First-principles data

## AlGa2N3 [No. 42], nanosheet, 2 layers
DFT (LDA) results
electron affinity χ: 3.47 eV

## CsRbPbSnCl6 [P2/m]
DFT-PBEsol results
mean interatomic distance between cesium and its 8 nearest neighbouring atoms: 3.650 Å
mean interatomic distance between rubidium and its 8 nearest neighbouring atoms: 3.631 Å

## (110) ZnO surface [No. 216], 6.5 Å film
rigid-ion Morse (force field) results
specific surface energy: 1.29 J m⁻²

## MoAs [No. 194]
DFT-PBE results
density of states within about 0.4 eV of the Fermi energy: 0.482 states/eV per atom

## HfTaSi2 [R-3m], (11-20) surface, 5.5 Å film
MACE-MPA-0 (machine-learned potential) results
specific surface energy: 1.75 J m⁻²

## (010) TaVO5 surface [No. 11], 5.6 Å film
PET-OMat-S (machine-learned potential) results
specific surface energy: 0.51 J m⁻²

## TiSnSe4 [Imma], (110) surface, 5.2 Å film
DFT-PBE results
ionization potential: 5.50 eV

## NaH6TeO6F [R3], neutral H interstitial, 30-atom cell
PBE+D4 results
remark: doubtful
net spin magnetisation per cell: 0.000 μB
max. atomic spin moment m_s: 0.000 μB

## Pb2Ti2P3F3 [No. 10], Si_P defect (site 1 of 2), 1 in 9
optB88-vdW results
remark: doubtful: it includes the strain energy of another functional's geometry
substitutional energy: 1.35 eV

## cubic perovskite RbZnF3 [No. 221]
DFT-PBEsol results
unit-cell edge length a: 4.111 Å
experiment: a = 4.122 Å

## rock-salt ScN [Fm-3m], neutral Sc vacancy, 32-atom cell
DFT (LDA) results
max. atomic spin moment m_s: 0.128 μB

## SnBiSbTe4 [R3m], sheet, 1 layer
rVV10 results
formation energy: -0.15 eV per atom

## (11-20) Ga2AlP3 surface [No. 156], 7.7 Å film
WC results
ionization potential: 5.33 eV

## W2SSe3 [P3m1], Cl substituting for Se (site 2 of 3), 1 in 12
DFT-HSE06 results
computed gap between the highest occupied and lowest unoccupied levels: 0.000 eV

## ordered Ge0.7Si0.3 [No. 44], V_Ge (q = 0) defect (site 4 of 4), 30-atom cell, Si-rich
DFT-PBE results
remark: doubtful: it includes the strain energy of another functional's geometry
defect formation energy: 2.32 eV

## alpha-ThSi2-type LaSi2, V_Si (q = 0) defect, 30-atom cell
DFT-PBE results
density of states within about 0.4 eV of the Fermi energy: 0.404 states/eV per atom

## MnZn3 [P63/mmc], (0001) surface, 4.3 Å film
vdW-DF results
remark: doubtful
density of states within about 0.2 eV of the Fermi energy: 0.644 states/eV per atom
degree of spin polarisation around E_F: -52.09 %

## ordered SnTe0.5S0.5 [No. 123]
LDA (VWN) results
remark: doubtful: it includes the strain energy of another functional's geometry
formation energy referenced to the Fm-3m phases of SnTe and SnS: 88.84 meV/atom

## ordered LiTa0.5Nb0.5O3 [No. 148]
DFT-PBEsol results
Debye temperature derived from elastic moduli: 609.6 K

## ordered Sn0.4Ge0.6S1.4Se0.6, nanosheet
DFT-PBEsol results
remark: doubtful
ionization potential: 5.99 eV

## (110) PtNiAl2 surface [No. 123], 10.5 Å film
DFT-PBEsol results
WF: 4.85 eV

## Hf2TiCN2 [No. 156]
DFT-r2SCAN results
V/N: 11.2 Å³ per atom

## Ga2O3 [No. 2], O_i (q = 0) defect, 30-atom cell
HSE06@PBE results
computed largest energy gap near the Fermi level: 3.483 eV
computed gap between the highest occupied and lowest unoccupied levels: 3.483 eV
experiment: undoped Ga2O3 (β, C2/m): band gap 4.85 eV (approximate)

## half-Heusler ScAuSn, Y_Sc defect, 12.5% Y
DFT-r2SCAN results
unit-cell edge length a: 6.495 Å
avg. dopant–NN distance (4 neighbors): 2.870 Å
change in average atomic volume: 1.432 %

## ReFe3 [P63/mmc], (0001) surface, 10.0 Å film
DFT-r2SCAN results
remark: doubtful
specific surface energy: 3.28 J m⁻²

## (001) S-phase MgCuAl2 surface, 3.5 Å film
DFT-PBE results
remark: doubtful: it includes the strain energy of another functional's geometry
specific surface energy: 1.45 J m⁻²

## ZnSnO3 [No. 12]
SevenNet-0 (machine-learned potential) results
V/N: 12.7 Å³ per atom

## Ni3RuSi8 [No. 221]
DFT-r2SCAN results
formation energy: -0.38 eV per atom

## (100) ordered Al0.5Ga0.5As surface [No. 115], 18.3 Å film
DFT (LDA) results
electron affinity χ: 4.25 eV

## Pb2CGe [No. 160], N_C defect, 25% N
DFT-PBEsol results
unit-cell edge length a: 4.071 Å
unit-cell edge length c: 20.83 Å
avg. dopant–NN distance (4 neighbors): 2.397 Å
change in average atomic volume: 0.604 %

## ordered Ga0.375Al0.625Sb0.25As0.75 [No. 8]
DFT-r2SCAN results
harmonic mean of the directional hole effective masses: 0.184 m_e
formation energy referenced to the Cm phases of Ga3Al5Sb8 and Ga3Al5As8: 19.67 meV/atom

## WTeSe [No. 12], nanosheet, 2 layers
rev-vdW-DF2 results
ionization potential: 4.83 eV